Computed values

| formula | symmetry | method | result | lab value |
|---|---|---|---|---|
| SrMn2As2 | P-3m1 | PBE+U | lattice constant a 4.400 Å; lattice constant c 7.372 Å | a = 4.306, c = 7.315 Å (X-ray diffraction) |
| B6La | Pm-3m | r²SCAN+rVV10 | lattice constant a 4.147 Å | a = 4.157 Å (single crystal, possible B vacancies, X-ray diffraction) |